Calculated properties

hybrid DFT (HSE06) run on TaAu3 intermetallic in P63/mmc, no. 194 finished: D(E) averaged from about 0.2 eV below to about 0.2 eV above E_F = 0.613 states/eV per atom
DFT-PBEsol run on strontium iridium gold carbide (Sr2IrAuC) in P4/mmm, no. 123 finished: mean atomic volume = 22.4 Å³ per atom
MACE-MPA-0 (machine-learned potential) run on Ag2CdGeSeTe3 in Cm, no. 8, -1% [100] uniaxial strain finished: lowest zone-center optical phonon frequency (negative if imaginary) = 31.45 cm^-1
hybrid DFT (HSE06) run on PtS in P42/m, +1.5% biaxial strain in the (001) plane finished: strain component in the direction normal to (001) = -1.213 %
AM05 run on Ti5Co intermetallic in P4/mmm, no. 123 finished: mean atomic volume = 15.2 Å³ per atom
DFT-PBEsol run on Ti2W2CN3 in Pmm2, no. 25 finished: incompressibility = 326 GPa
EAM (force field) run on CuAg intermetallic in P-3m1, no. 164 finished: elastic tensor component C44 = 29.34 GPa, polycrystalline Poisson's ratio ν (Hill average) = 0.370, isotropic aggregate V_P = 4.025 km s⁻¹, S-wave velocity of the polycrystalline material = 1.829 km s⁻¹, θ_D^el = 249.5 K
PET-OMat-S (machine-learned potential) run on Mg2Si2P3Sb in C2, no. 5 finished: lowest zone-center optical phonon frequency (negative if imaginary) = 85.86 cm^-1
PBEsol+D3 run on SrCd2Ga2 intermetallic in I4/mmm, no. 139 finished: D(E) averaged from about 0.2 eV below to about 0.2 eV above E_F = 0.363 states/eV per atom
DFT (LDA) run on SiBr2Cl in C2/m, no. 12, at 0.5 gigapascals (remark: without LO-TO splitting) finished: highest-frequency Γ mode without LO–TO splitting = 592 cm^-1
hybrid DFT (HSE06) run on cesium gadolinium oxide (CsGdO2) in P63/mmc, no. 194 finished: largest atomic spin magnetic moment = 6.948 μB
DFT (r2SCAN) run on wurtzite InSb finished: mean atomic volume = 35.2 Å³ per atom [measured: InSb (F-43m): volume = 33.98 Å³/atom (diffraction)]
PET-OMAD-S (machine-learned potential) run on WCo2Al3 in P4/mmm finished: mean atomic volume = 12.5 Å³ per atom
DFT (r2SCAN) run on γ′-Pt3Al, -1.2% isotropic strain within the (001) plane finished: volumetric mass density = 17.48 g/cc, average nearest-neighbour interatomic distance = 2.717 Å, min. Pt–1NN distance = 2.717 Å, maximum first-shell bond length around platinum = 2.751 Å, strain component in the direction normal to (001) = 1.256 % [measured: unstrained Pt3Al (phase not stated): density = 17.453 g/cm³ (X-ray)]
DFT-PBEsol run on cesium sodium rhodium fluoride (Cs2NaRhF6) in Fm-3m, no. 225, +1.5% isotropic strain within the (001) plane finished: lowest zone-center optical phonon frequency (negative if imaginary) = 69.41 cm^-1, average high-frequency dielectric constant = 2.599, n_∞ (orientational average) = 1.612, double refraction (n_e − n_o) = -0.003
hybrid DFT (HSE06) run on YHfSb in I4/mmm finished: computed band gap = 0.00 eV